DFT results

formula & symmetry & method & incompressibility [GPa] & measured \\
\hline
titanium iridium germanide (TiIrGe) & Pnma & r²SCAN & 205 & - \\
CeIr5 & P6/mmm & r²SCAN & 253 & - \\
Co-Rh compound Co$_{2}$Rh$_{3}$ & C2/m & r²SCAN & 220 & - \\
barium scandium iridium oxide (Ba$_{3}$ScIr$_{2}$O$_{9}$) & P$\bar{3}$m1 & r²SCAN & 172 & - \\
La2Te4SO14 & P-1 & r²SCAN & 42 & - \\
colusite Cu$_{13}$Ge$_{3}$WS$_{16}$ & - & r²SCAN & 80 & - \\
Zr$_{2}$As$_{2}$SeS & Imm2 & r²SCAN & 103 & - \\
Nb2Ga3Al3 & P-4m2 & r²SCAN & 137 & - \\
Ba-Sr-Ga compound BaSrGa & I4mm & r2SCAN+rVV10 & 18 & - \\
wurtzite magnesium sulfide & - & r²SCAN & 60 & MgS (Fm-3m): bulk modulus = 78.9 GPa (powder, high-pressure equation of state) \\
Dy-Au-Sn compound DyAuSn & P6$_{3}$mc & r²SCAN & 87 & - \\
Nb-Mo-Au compound Nb$_{5}$Mo$_{4}$Au & P4/mmm & r²SCAN & 212 & - \\
mercury(I) perrhenate (HgReO$_{4}$) & P2$_{1}$/c & r2SCAN+rVV10 & 26 & - \\
Pd-Pt-Cu compound Pd$_{2}$Pt$_{3}$Cu & P$\bar{3}$m1 & r²SCAN & 216 & - \\
ZrTiNi & Pnma & r²SCAN & 135 & - \\
Sc-Ir-Ga-Al compound ScIrGaAl$_{4}$ & P4/mmm & r²SCAN & 113 & - \\